Within PBEsol, CuO (space group P4<sub>2</sub>/mmc, tetragonal) is found to have a resistivity ρ at 300 K of 32.8 μΩ·cm.

LaPtP (space group I4<sub>1</sub>md, tetragonal) was studied in PBEsol, where its resistivity ρ at 300 K equals 85.6 μΩ·cm.

Within PBEsol, MgSc2Sn (space group P4/mmm) is found to have a resistivity ρ at 300 K of 26.0 μΩ·cm.

Within r2SCAN, ZrNbMo<sub>2</sub>N<sub>4</sub> (space group Pmm2, orthorhombic) is found to have a resistivity ρ at 300 K of 38.3 μΩ·cm.

Within PBEsol, NbTa<sub>2</sub>W<sub>3</sub> (space group Cmm2, orthorhombic) is found to have a resistivity ρ at 300 K of 11.0 μΩ·cm.

PdPtNi<sub>2</sub>Ge<sub>2</sub> (space group P4mm, tetragonal) was studied in r2SCAN, where its resistivity ρ at 300 K equals 14.3 μΩ·cm.

Within r2SCAN, LuTaC<sub>2</sub> (space group R-3m, rhombohedral) is found to have a resistivity ρ at 300 K of 24.2 μΩ·cm.

TiCuGe (space group P4/nmm, tetragonal) was studied in r2SCAN, where its resistivity ρ at 300 K equals 14.7 μΩ·cm.

YPd<sub>2</sub>Sn (space group Fm-3m, cubic) (at 7.5 gigapascals) was studied in r2SCAN, where its resistivity ρ at 300 K equals 65.2 μΩ·cm. Measurements on YPd2Sn (Fm-3m) at ambient pressure find a resistivity of 70.45 μΩ cm (polycrystal, 300 K, ac van der Pauw four-probe).

Within PBEsol, Ti<sub>5</sub>Al (space group Cmmm, orthorhombic) (remark: doubtful) is found to have a resistivity ρ at 300 K of 93.2 μΩ·cm.

Y<sub>2</sub>MgAl (space group P4/mmm, tetragonal) was studied in PBEsol, where its resistivity ρ at 300 K equals 43.4 μΩ·cm.

TiTaSi<sub>2</sub> (space group Immm, orthorhombic) was studied in PBEsol, where its resistivity ρ at 300 K equals 25.7 μΩ·cm.

Within PBEsol, Pt<sub>2</sub>CuLi (space group Pmmm, orthorhombic) is found to have a resistivity ρ at 300 K of 11.5 μΩ·cm.

MgScInSi (space group Pmmm) (on the lattice of MgScInAl) was studied in PBEsol, where its resistivity ρ at 300 K equals 20.2 μΩ·cm.

Within PBEsol, Mg<sub>2</sub>NbAg<sub>3</sub> (space group P4/mmm, tetragonal) is found to have a resistivity ρ at 300 K of 11.4 μΩ·cm.

Within PBEsol, TiMo<sub>6</sub>Ga (space group Amm2, orthorhombic) is found to have a resistivity ρ at 300 K of 51.4 μΩ·cm.

Within PBEsol, fcc Cu (-2% uniaxial deformation along [001]) is found to have a resistivity ρ at 300 K of 1.6 μΩ·cm. Experimentally, unstrained Cu (Fm-3m) has a resistivity of 1.72 μΩ cm (bulk).

Within PBEsol, Y<sub>2</sub>ScInO (space group P4/mmm, tetragonal) is found to have a resistivity ρ at 300 K of 37.6 μΩ·cm.

Within PBEsol, TiTaCuC (space group R3m) (on the lattice of TiTaAuC) (remark: doubtful: a control may not isolate what it is meant to, or may not be quite as described) is found to have a resistivity ρ at 300 K of 107.3 μΩ·cm.

Within r2SCAN, δ-AuSn (space group P63/mmc) is found to have a resistivity ρ at 300 K of 11.9 μΩ·cm. When it is measured, the resistivity is 11.1 μΩ cm (298 K).

Within PBEsol, Mg<sub>2</sub>LaZn<sub>3</sub> (space group P6/mmm, hexagonal) is found to have a resistivity ρ at 300 K of 41.6 μΩ·cm.

Ba2Mg3Al (space group R-3m) was studied in r2SCAN, where its resistivity ρ at 300 K equals 64.7 μΩ·cm.

Sc3GaAl3Ge2 (space group P-62m) was studied in r2SCAN, where its resistivity ρ at 300 K equals 49.3 μΩ·cm.

Hf2TaW2N5 (space group P3m1) (on the lattice of Ti2TaW2N5) was studied in PBEsol, where its resistivity ρ at 300 K equals 25.8 μΩ·cm.

Ca<sub>3</sub>MgO (space group Pm-3m, cubic) was studied in PBEsol, where its resistivity ρ at 300 K equals 21.1 μΩ·cm.

Zr<sub>6</sub>In<sub>2</sub>N (space group Fm-3m, cubic) was studied in PBEsol (remark: doubtful), where its resistivity ρ at 300 K equals 417.8 μΩ·cm.

Within r2SCAN, W<sub>3</sub>Mo<sub>3</sub>SnGe (space group R3, rhombohedral) is found to have a resistivity ρ at 300 K of 18.1 μΩ·cm.

Within r2SCAN, WRu (space group Cmmm) (on the lattice of TaRu) is found to have a resistivity ρ at 300 K of 21.5 μΩ·cm.

Within PBEsol, Rh<sub>3</sub>Zn (space group Pmmm, orthorhombic) is found to have a resistivity ρ at 300 K of 15.0 μΩ·cm.

Within r2SCAN, ScAuCu (space group Cmcm) is found to have a resistivity ρ at 300 K of 15.3 μΩ·cm.

Within PBEsol, Ta<sub>2</sub>Nb<sub>2</sub>CN<sub>3</sub> (space group Pmm2, orthorhombic) is found to have a resistivity ρ at 300 K of 30.4 μΩ·cm.

TaV<sub>2</sub>Ge<sub>6</sub> (space group C222, orthorhombic) (in the unit cell of TaNb<sub>2</sub>Ge<sub>6</sub>) was studied in r2SCAN, where its resistivity ρ at 300 K equals 96.3 μΩ·cm.